Simulation summary

| Formula | Symmetry | Case | Theory | Remark | Result | measured |
|---|---|---|---|---|---|---|
| CaMgPt$_3$O$_8$ | R3m, rhombohedral | - | DFT-PBEsol | doubtful: it includes the strain energy of another functional's geometry | energy of formation -1.43 eV/atom | - |
| hexagonal CrTe | - | - | DFT-PBE | not the ground state | volume 22.3 Å³/atom | volume = 21.31 Å³/atom (diffraction) |
| CrSi2-type WAl$_2$ | P6$_2$22, hexagonal | - | DFT (LDA) | - | volume 14.8 Å³/atom | - |
| Pb$_3$HfTi$_2$O$_9$ | P-3m1, trigonal | - | DFT-HSE06 | - | calculated band gap 3.35 eV | - |
| NbOsO$_4$ | Cmmm, orthorhombic | uniaxial strain ∥ [100]: +1% | DFT-PBE | - | volume 11.5 Å³/atom | - |
| WPtSi | Cmcm, orthorhombic | - | MACE-MPA-0 (machine-learned potential) | doubtful: it relaxed to a cell whose proportions differ from the given one's by over 8%; without LO-TO splitting | top optical phonon 253 cm-1 | - |
| Ba$_3$SO$_6$ | - | two-dimensional crystal | DFT (LDA) | - | electron affinity 1.74 eV | - |
| NaLiSb$_2$F$_{12}$ | R-3m, rhombohedral | +1.6% biaxial strain parallel to (10-10) | DFT-PBE | doubtful | hole mass (harmonic mean over directions) 4.616 m_e | - |
| ordered Ta$_{0.5}$Nb$_{0.5}$N | P4/mmm, tetragonal | - | PET-OMAD-S (machine-learned potential) | - | elastic constant C44 110.7 GPa; Poisson's ratio (Hill average) 0.308; longitudinal speed of sound in a polycrystal 6.829 km/s; transverse speed of sound in a polycrystal 3.595 km/s; elastic Debye temperature 546.8 K | - |
| ScBP$_2$ | P-3m1, trigonal | - | MACE-MPA-0 (machine-learned potential) | - | volume 15.1 Å³/atom | - |
| ordered GaP$_{0.75}$As$_{0.25}$ | P-4m2, tetragonal | - | PBE+D3 | - | lowest optical phonon at the zone centre (negative if imaginary) 71.57 cm⁻¹ | - |
| Pr$_2$MnPt$_4$In$_3$ | P2$_1$/m, monoclinic | - | DFT-PBE | - | energy of formation -0.68 eV/atom | - |